Calculated properties

ordered Mg₀.₅Cd₀.₅F₂ (space group Cmmm), -3% biaxial strain in the (010) plane / PBEsol (remark: without LO-TO splitting) / highest zone-center phonon frequency 567 cm-1
MnB₂ (manganese boride) (space group P6/mmm), -2.4% biaxial strain in the (11-20) plane / r2SCAN (remark: not the ground state; doubtful; without LO-TO splitting) / highest zone-center phonon frequency 746 cm-1
2H-Si₀.₅Ge₀.₅, -0.75% uniaxial strain along [1-100] / PET-MAD-S 1.6 (machine-learned potential) (remark: without LO-TO splitting) / highest zone-center phonon frequency 415 cm-1; vs experiment: Si0.5Ge0.5 (diamond-type random alloy, Fd-3m): highest zone-centre phonon 490 cm⁻¹ (film, 300 K, Raman scattering)
intermetallic V₃Ga (space group P6₃/mmc) / SevenNet-0 (machine-learned potential) (remark: without LO-TO splitting) / highest zone-center phonon frequency 203 cm-1
TiO₂ (titanium oxide) (space group Fd3̄m) / LDA (remark: without LO-TO splitting) / highest zone-center phonon frequency 1011 cm-1; vs experiment: TiO2 (rutile, P42/mnm): highest zone-centre phonon 826 cm⁻¹ (Raman-active B2g mode)
TlTe (thallium telluride) (space group I4/mcm) / PET-OMat-S (machine-learned potential) (remark: without LO-TO splitting) / highest zone-center phonon frequency 140 cm-1
Ag₂H₂OSe (space group Pm) / LDA (remark: doubtful: it relaxed to a cell whose proportions differ from the given one's by over 8%; without LO-TO splitting) / highest zone-center phonon frequency 3388 cm-1
HfSSe₃Sn (space group P3m1) / PBE+D3(BJ) (remark: without LO-TO splitting) / highest zone-center phonon frequency 320 cm-1
LuBiGa₂O₆ (lutetium bismuth gallium oxide) (space group P4/mmm) / PBEsol (remark: without LO-TO splitting) / highest zone-center phonon frequency 772 cm-1
Sr₂BiNbO₆ (strontium bismuth niobium oxide) (space group P4/mmm) / MACE-MPA-0 (machine-learned potential) (remark: without LO-TO splitting) / highest zone-center phonon frequency 681 cm-1
wurtzite AsIn (space group P6₃mc), +0.5% biaxial strain in the (11-20) plane / LDA (remark: without LO-TO splitting) / highest zone-center phonon frequency 219 cm-1; vs experiment: AsIn (P63mc): highest zone-centre phonon 217.2 cm⁻¹ (nanostructure, 78 K, Raman scattering)
rock-salt SrS (space group Fm-3m) / PET-OMAD-S (machine-learned potential) (remark: without LO-TO splitting) / highest zone-center phonon frequency 183 cm-1; vs experiment: zone-centre TO phonon 194 cm⁻¹ (NaCl type)
Ba₃ZrSn₂O₉ (barium zirconium tin oxide) (space group P4/mmm) / SevenNet-0 (machine-learned potential) (remark: without LO-TO splitting) / highest zone-center phonon frequency 672 cm-1
Br₂Cl₄K₂Ti (space group Imm2) / PET-OMAD-S (machine-learned potential) (remark: without LO-TO splitting) / highest zone-center phonon frequency 338 cm-1
zinc-blende Si₀.₅Sn₀.₅ / PBEsol (remark: without LO-TO splitting) / highest zone-center phonon frequency 343 cm-1
InN (space group F-43m), -1% biaxial strain in the (001) plane / PET-OMat-S (machine-learned potential) (remark: without LO-TO splitting) / highest zone-center phonon frequency 446 cm-1; vs experiment: InN (F-43m): highest zone-centre phonon 457 cm⁻¹ (film, Raman scattering)